First-principles data

Calculations on Sc2AgCuBa4O8 (I4/mmm) with MACE-MPA-0 (machine-learned potential) (remark: without LO-TO splitting) yield a top zone-centre optical mode of 617 cm⁻¹. Calculations on IrCaO3 (P6_322) (at p = 2 GPa) with HSE06 yield a volume per atom of 13.3 Å³/atom. As measured, IrCaO3 (Cmcm) at ambient pressure has a volume of 11.30 Å³/atom (100 K, diffraction). With OFR2, we obtain for VFe2Ge (I4/mmm) a net magnetic moment μ of 0.23 μB per atom. Calculations on CuKRbAs (P2_1/m) with PBEsol yield a heat of formation of -0.30 eV atom⁻¹. Calculations on PdNbSi (Pnma) (+2.4% (010) biaxial strain) with r2SCAN yield a D(E) averaged from about 0.4 eV below to about 0.4 eV above E_F of 0.521 states/eV per atom, a strain-induced change in total energy of 11.30 meV per atom and a mean biaxial stress (tension positive) of 4.727 GPa. With PET-OMat-S (machine-learned potential), we obtain for K2PdSe2 (Cmc21) a G_H of 10.66 GPa, a Hill-averaged Young's modulus of 28.25 GPa, a Voigt-Reuss-Hill Poisson ratio ν_VRH of 0.325, a polycrystalline longitudinal elastic wave velocity v_l of 3.227 km/s, a S-wave velocity of the polycrystalline material of 1.643 km/s and a Debye temperature derived from elastic moduli of 178.8 K. Calculations on Ni2RhTa (P4/mmm) with r2SCAN yield a Debye temperature derived from elastic moduli of 441.0 K. Calculations on Cd6Zn4SeSTe8 (P1) (-0.5% (001) biaxial strain) with r2SCAN yield an a of 7.614 angstrom, a b-axis lattice constant of 8.812 angstrom, a lattice parameter c of 9.989 angstrom, a crystallographic density D_x of 5.612 g/cm3, an average nearest-neighbor distance ⟨d_NN⟩ of 2.602 angstrom and a shortest S–neighbor distance in the first coordination shell of 2.348 angstrom. With LDA, we obtain for CaZrN2 (R-3m) a lowest zone-centre optic mode frequency (negative when imaginary) of 153.2 cm⁻¹. Calculations on PICl6 (P-42_1m) (at p = 8 GPa) with HSE06+D3 yield a calculated lowest direct bandgap of 4.006 eV and an optical transition energy (median) of 9.412 eV. Calculations on C4H12I6O4Ta2 (P-1) (on the lattice of C4H12Br6O4Ta2) with HSE06+D3 yield a calculated lowest direct bandgap of 2.395 eV. Calculations on Nb3Co2Ge4 (C2/m) with PET-OMat-S (machine-learned potential) yield a volume per atom of 15.4 Å³/atom. With HSE06, we obtain for PbCu2GeS2Se2 (C2) an average distance from the Pb site to its 4 nearest neighbors of 2.938 angstrom. Calculations on NbTaK2O6 (Cm) (uniaxially strained by +2% along [001]) with PBEsol yield a calculated E_g of 1.92 eV. Experimentally, unstrained KTa0.5Nb0.5O3 (alloy) has a band gap of 3.6 eV. Calculations on Ag2Ca (P6/mmm) with PET-OMat-S (machine-learned potential) yield a G_H of 15.16 GPa, a Hill-averaged Young's modulus of 40.36 GPa, an elastic stiffness coefficient c11 of 82.71 GPa, an elastic stiffness coefficient c12 of 54.78 GPa, an elastic stiffness coefficient c13 of 23.82 GPa and an elastic stiffness coefficient c33 of 37.55 GPa. With PBEsol+DMFT, we obtain for Al3Cr4Hf (P4/mmm) (lattice parameters set to TaCr4Al3 values) a long-time d-shell moment in the paramagnet (maximum over sites) of 2.591 μ_B and a largest instantaneous d-shell moment m_inst of 3.069 μ_B. Calculations on NiPt6Fe (P4/mmm) (-1% (001) biaxial strain) with PBEsol yield a strain perpendicular to the (001) plane of 1.140 %. With r2SCAN, we obtain for Ni2RhW (P4/mmm) (lattice parameters set to TaRhNi2 values) an average nearest-neighbor distance ⟨d_NN⟩ of 2.612 angstrom and an average distance from the W site to its 12 nearest neighbors of 2.631 angstrom. With PBEsol, we obtain for Ga3Nb4 (P6/mmm) a crystallographic density D_x of 8.574 g/cm3, an average nearest-neighbor distance ⟨d_NN⟩ of 2.597 angstrom, an a of 5.100 angstrom, a lattice parameter c of 4.993 angstrom and an average distance from the Ga site to its 12 nearest neighbors of 2.772 angstrom. Calculations on Ag2Te2S (C2/m) (+3% uniaxial strain along [010], other dimensions held) with r2SCAN yield an average nearest-neighbor distance ⟨d_NN⟩ of 2.582 angstrom, a shortest S–neighbor distance in the first coordination shell of 2.429 angstrom and a distance from sulfur to the furthest atom in its first coordination sphere of 2.747 angstrom. With WC, we obtain for CoFeSi (P3m1) (+2% (11-20) biaxial strain) a D(E) averaged from about 0.2 eV below to about 0.2 eV above E_F of 0.648 states/eV per atom, a spin polarization near the Fermi level of -16.06 % and a maximum site-projected spin moment of 2.599 μ_B. Calculations on Cd3Hg2ZnTe6 (P3m1) with Stillinger-Weber (force field) yield a G_H of 18.02 GPa, a Hill-averaged Young's modulus of 47.64 GPa, an elastic stiffness coefficient c11 of 72.18 GPa, an elastic stiffness coefficient c12 of 33.82 GPa, an elastic stiffness coefficient c13 of 29.67 GPa and an elastic stiffness coefficient c33 of 70.99 GPa. Calculations on TiMoCo10 (R-3) with SevenNet-l3i5 (machine-learned potential) yield an elastic stiffness coefficient c44 of 59.73 GPa, a Voigt-Reuss-Hill Poisson ratio ν_VRH of 0.346, a polycrystalline longitudinal elastic wave velocity v_l of 5.651 km/s, a S-wave velocity of the polycrystalline material of 2.741 km/s and a Debye temperature derived from elastic moduli of 407.4 K. Calculations on MgHgSe2 (C2/c) with PBEsol yield a heat of formation of -0.67 eV atom⁻¹. Calculations on ScNaAs2O7 (C2) (-1% (001) biaxial strain) with HSE06 yield an a of 6.907 angstrom, a b-axis lattice constant of 8.701 angstrom, a lattice parameter c of 4.892 angstrom, a crystallographic density D_x of 3.808 g/cm3, an average nearest-neighbor distance ⟨d_NN⟩ of 1.767 angstrom and a shortest As–neighbor distance in the first coordination shell of 1.666 angstrom. As measured, ScNaAs2O7 (C2) has a = 6.959, b = 8.712, c = 4.817 Å (single crystal, 293 K, single-crystal X-ray diffraction, on the paper's own axes). With LDA, we obtain for Al2GeSe (I-42d) (-2.4% (001) biaxial strain) a harmonic mean of the directional hole effective masses of 0.442 mₑ. Calculations on Pb2CaTe2Se (Immm) with PBEsol yield a lowest zone-centre optic mode frequency (negative when imaginary) of 39.64 cm⁻¹. With rSCAN, we obtain for h-BN a calculated lowest direct bandgap of 4.152 eV. When BN (hexagonal (h-BN), P63/mmc) is measured, the smallest direct gap is 6.4 eV (film, 300 K, photocurrent spectroscopy). Calculations on PtLa2Ba (R-3m) with vdW-DF-cx yield a heat of formation of -0.45 eV atom⁻¹. With r2SCAN, we obtain for MgPb2SbAs (Cmc2_1) a heat of formation of -0.21 eV atom⁻¹. With r2SCAN, we obtain for BiNiAu6 (P4/mmm) (lattice parameters set to Pd6NiBi values) an elastic stiffness coefficient c33 of 294.3 GPa, an elastic stiffness coefficient c44 of 44.52 GPa, a Voigt-Reuss-Hill Poisson ratio ν_VRH of 0.448, a polycrystalline longitudinal elastic wave velocity v_l of 4.053 km/s, a S-wave velocity of the polycrystalline material of 1.248 km/s and a Debye temperature derived from elastic moduli of 169.2 K. Calculations on Sc2GeO5 (C2/c) (-1% uniaxial strain along [010]) with SG4 (remark: doubtful) yield a harmonic mean of the directional hole effective masses of 2.800 mₑ.